DFT results

Q: What does PBEsol+D3(BJ) give for the BaPbF6 (11-20) surface in #148 (7.4-Å-thick slab)?
A: The electron affinity is 5.81 eV.

Task: estimate the rev-vdW-DF2 result for a sheet of VNICl3 in P-1 (2 layers).
Answer: electron affinity 5.44 eV

Q: What does DFT (r2SCAN) give for a (110) surface slab of Cs2Ga2As2O (slab thickness of about 8 Å, indexed in the ordered cell, Cs atoms nearest the surface replaced with K)?
A: The electron affinity is 2.02 eV.

Q: What does HISS give for the (311) facet of ceria (CeO2) (9.8-Å-thick slab)?
A: The electron affinity is 2.36 eV.
In experiments on CeO2 (Fm-3m), the electron affinity is 4 eV (from conduction band minimum versus vacuum).

Q: What does hybrid DFT (HSE06) give for the M'-YbTaO4 (010) surface (5.3-Å-thick slab) (remark: 4f levels left out)?
A: The electron affinity is 2.57 eV.

Q: What does hybrid DFT (HSE06) give for the Rb2NiS2 (100) surface in #71 (10.3-Å-thick slab)?
A: The electron affinity is 1.48 eV.

Task: estimate the HSEsol result for a (0001) surface slab of LaBr3 (approximately 11 Å thick, with I on the outermost Br sites).
Answer: electron affinity 2.93 eV

Q: What does hybrid DFT (HSE06) give for the LiSrP (11-20) surface in #194 (10.9-Å-thick slab)?
A: The electron affinity is 2.18 eV.

Task: estimate the hybrid DFT (HSE06) result for the (100) surface of Na2PtSe2 in Cmc21 (7.4 Å film).
Answer: electron affinity 3.17 eV

Q: What does HISS+SOC give for the PbGe2F6 (010) surface in #12 (6.9-Å-thick slab) (remark: doubtful: the cells may differ in a second way, such as a distortion that only some of them made, so their differences needn't come from the stated change)?
A: The electron affinity is 2.44 eV.

Task: estimate the rev-vdW-DF2 result for the SnS (100) surface in #87 (16.6-Å-thick slab).
Answer: electron affinity 4.04 eV
Experiment gives SnS (orthorhombic (GeS-type, Pnma)) an electron affinity of 3.78 eV ((100) face, photoemission plus optical absorption).

Q: What does hybrid DFT (HSE06) give for a (110) surface slab of Cs2RbScF6 (slab thickness of about 13 Å, indexed in the ordered cell, F atoms nearest the surface replaced with H)?
A: The electron affinity is 1.25 eV.

Q: What does DFT (LDA) give for the ordered Ge0.75Si0.25 (010) surface in #25 (H-terminated 13.0 Å slab)?
A: The electron affinity is 3.34 eV.

Q: What does HSEsol give for the BeP2 (001) surface in #14 (6.9-Å-thick slab)?
A: The electron affinity is 3.68 eV.

Q: What does DFT (LDA) give for the Pb2OF2 (100) surface in #137 (12.3-Å-thick slab)?
A: The electron affinity is 3.58 eV.

Task: estimate the DFT-PBEsol result for the LuPO4 (001) surface in #88 (13.7-Å-thick slab).
Answer: electron affinity 2.23 eV